## fergusonite gadolinium niobate, Nb-site Pt, on 1 of 4 sublattice sites
HISS results
remark: doubtful
computed maximum gap around the Fermi energy: 2.093 eV
measured: undoped GdNbO4 (monoclinic fergusonite, C2/c): band gap = 4.93 eV (powder, UV-vis diffuse reflectance)

## MnCu₂SiS₄ [I4̄2m], Si-site Ga, on 1 of 5 sublattice sites
GGA-PBEsol results
computed maximum gap around the Fermi energy: 0.226 eV
computed energy of the lowest unoccupied state relative to the highest occupied state: 0.000 eV

## Au₃K₂CsSb₂ [R3̄m], neutral Cs antisite on the K site, supercell of 32 atoms
SCAN0 results
computed maximum gap around the Fermi energy: 2.294 eV
computed energy of the lowest unoccupied state relative to the highest occupied state: 2.294 eV

## phosphorus [Amm2], substitutional Se impurity (site 4 of 4), on 1 of 24 sublattice sites
HSE06+D3(BJ) results
computed maximum gap around the Fermi energy: 0.314 eV
computed energy of the lowest unoccupied state relative to the highest occupied state: 0.000 eV
measured: undoped P (black phosphorus (orthorhombic), Cmce): band gap = 0.33 eV (4.4 K, scanning tunneling spectroscopy)

## Ba2ZnSi2SO6 [P1], close pair
HSE06 hybrid DFT results
computed maximum gap around the Fermi energy: 4.822 eV
computed energy of the lowest unoccupied state relative to the highest occupied state: 4.822 eV
energy change ΔE on forming the pair from isolated defects: 0.843 eV

## CaSr₂BaSe₄ [P2/m], neutral Ca antisite on the Ba site, supercell of 32 atoms
GGA-PBEsol results
computed maximum gap around the Fermi energy: 1.966 eV
computed energy of the lowest unoccupied state relative to the highest occupied state: 1.966 eV

## Al₆NP₄As [Pm], neutral P antisite on the As site, supercell of 48 atoms
revTPSS results
computed maximum gap around the Fermi energy: 0.351 eV
computed energy of the lowest unoccupied state relative to the highest occupied state: 0.351 eV

## Pb₂YSbO₆ [C2/m], Y-site Sc, on 1 of 4 sublattice sites
evGW0@PBEsol results
computed maximum gap around the Fermi energy: 3.129 eV
computed energy of the lowest unoccupied state relative to the highest occupied state: 3.129 eV

## LuO₂ [C2/m], O-site As (next to 1 O), on 1 of 16 sublattice sites
r2SCAN meta-GGA results
computed maximum gap around the Fermi energy: 1.952 eV
computed energy of the lowest unoccupied state relative to the highest occupied state: 0.513 eV

## In₄TeS₃ [Pm], neutral In vacancy defect (site 1 of 4), supercell of 32 atoms
GGA-PBEsol results
computed maximum gap around the Fermi energy: 0.262 eV
computed energy of the lowest unoccupied state relative to the highest occupied state: 0.000 eV

## NaBH4 [P42/nmc]
DD-r2SCANH results
computed maximum gap around the Fermi energy: 9.573 eV
computed energy of the lowest unoccupied state relative to the highest occupied state: 9.573 eV

## BiAgBaTe₃ [P2₁/m], Te-site Se (6-fold site), 8.33% Se-doped
GW (G0W0@PBEsol) results
computed maximum gap around the Fermi energy: 1.327 eV
computed energy of the lowest unoccupied state relative to the highest occupied state: 1.327 eV

## Mg2CdTeO6 [R3], neutral Mg vacancy (site 2 of 2), 40-atom cell
HSE06 hybrid DFT results
computed maximum gap around the Fermi energy: 3.421 eV
computed energy of the lowest unoccupied state relative to the highest occupied state: 0.000 eV
total magnetization of the cell: 2 Bohr magnetons
largest atomic spin magnetic moment: 0.243 Bohr magnetons

## ReTl₂Cl₆ [Fm3̄m], Cl-site Te, on 1 of 24 sublattice sites
HSE06+SOC results
remark: not the ground state; doubtful: the moment doesn't fit the electron count, so bands are partly filled on this k-mesh
computed maximum gap around the Fermi energy: 0.880 eV
total magnetization of the cell: 6.693 Bohr magnetons
largest atomic spin magnetic moment: 2.487 Bohr magnetons
maximum absolute site-resolved orbital moment m_orb: 0.062 Bohr magnetons

## wolframite-type scandium tantalate
DFT-LDA results
computed maximum gap around the Fermi energy: 4.047 eV
computed energy of the lowest unoccupied state relative to the highest occupied state: 4.047 eV

## Sn₂Zn₃O₇ [Cmc2₁]
r2SCAN meta-GGA results
computed maximum gap around the Fermi energy: 1.879 eV
computed energy of the lowest unoccupied state relative to the highest occupied state: 1.879 eV

## KBa4Bi3O [Fmmm]
GGA-PBEsol results
computed maximum gap around the Fermi energy: 0.786 eV
computed energy of the lowest unoccupied state relative to the highest occupied state: 0.786 eV

## Zn₃MgO₄ [P2₁/m]
vdW-DF-cx results
computed maximum gap around the Fermi energy: 1.724 eV
computed energy of the lowest unoccupied state relative to the highest occupied state: 1.724 eV
measured: Mg0.25Zn0.75O (alloy, wurtzite, P63mc): band gap = 3.8 eV (film, 300 K, optical absorption)

## Al₃In₅As₈ [P222]
MGGAC results
computed maximum gap around the Fermi energy: 1.862 eV
computed energy of the lowest unoccupied state relative to the highest occupied state: 1.862 eV

## Mg₂NaCsSb₂ [P4mm]
HISS results
computed maximum gap around the Fermi energy: 1.625 eV
computed energy of the lowest unoccupied state relative to the highest occupied state: 1.625 eV

## La2W2O9 [P-1], Cd substituting for La (site 2 of 2), 1 in 4
HSE06 hybrid DFT results
computed maximum gap around the Fermi energy: 2.227 eV
computed energy of the lowest unoccupied state relative to the highest occupied state: 2.081 eV
total magnetization of the cell: 1 Bohr magnetons
largest atomic spin magnetic moment: 0.483 Bohr magnetons

## Ti₃Ba₄O₁₀ [Fmm2], Ti-site Zr (site 1 of 2), on 1 of 6 sublattice sites
r2SCAN+D3(BJ)-ATM results
computed maximum gap around the Fermi energy: 2.783 eV
computed energy of the lowest unoccupied state relative to the highest occupied state: 2.783 eV

## Rb2LiLuCl6 [Fm-3m], S substituting for Cl, 1 in 24
HSE06 hybrid DFT results
computed maximum gap around the Fermi energy: 3.864 eV
computed energy of the lowest unoccupied state relative to the highest occupied state: 1.781 eV
total magnetization of the cell: 1 Bohr magnetons
largest atomic spin magnetic moment: 0.508 Bohr magnetons

## KHS [Cmcm], As substituting for S, 1 in 8
HSE12s results
computed maximum gap around the Fermi energy: 1.678 eV
computed energy of the lowest unoccupied state relative to the highest occupied state: 1.310 eV
total magnetization of the cell: 1 Bohr magnetons
largest atomic spin magnetic moment: 0.389 Bohr magnetons